First-principles data

Formula, Symmetry, Case, Theory, Calculated band gap [eV], experiment
PbCl4, C2/c, at 4.5 GPa, GW (G₀W₀@HSE06), 3.45, -
KSe, P-6m2, -, WC, 0.50, -
tetragonal In₂AgNb, P4/mmm, -, DFT (r2SCAN), 0.00, -
orthorhombic GaInPSb, Pmm2, -1.5% [100] uniaxial strain, hybrid DFT (HSE06), 0.48, -
orthorhombic ordered Hf₀.₅Ti₀.₅C, Pmmn, -, SG4, 0.00, -
monoclinic bismuth tantalate, Cm, -, DD-PBE0, 4.67, "BiTaO4 (P-1): band gap = 2.77 eV (powder, UV-visible diffuse reflectance)"
orthorhombic Cu₄CdCaO₆, Pmm2, "+3% biaxial strain parallel to (100), zero out-of-plane strain", DFT (LDA), 0.00, -
trigonal Zn₆HgCdSe₈, P3m1, lattice parameters set to CdHgZn₆S₈ values, DFT-PBEsol, 0.57, -
rhombohedral SnPb₄Te₅, R3̄m, -, DD-PBE0, 0.73, "Pb0.8Sn0.2Te (alloy, Fm-3m): band gap = 0.21 eV (300 K, p-type, near-surface region, from extrapolation of capacitance curve, electrolyte capacitance-voltage)"
orthorhombic aluminum tetraoxycarbide, Cmc2₁, -, HISS, 5.87, -
cubic Ba₄K₄As₃P, P4̄3m, -, hybrid DFT (HSE06), 1.60, -
monoclinic K₃RbCs₂At₆, Cm, -, PBE0, 4.54, -
tetragonal YLa₂Al, P4/mmm, lattice parameters set to MgLa₂Y values, hybrid DFT (HSE06), 0.00, -
rhombohedral YLiSe₂, R3m, -, WC, 1.56, -
tetragonal ZnAg₂GeS₄, I4̄2m, -, AM05, 0.63, band gap = 2.5 eV (tetragonal)
tetragonal Zn₃PdCu₂, P4/mmm, -, optPBE-vdW, 0.00, -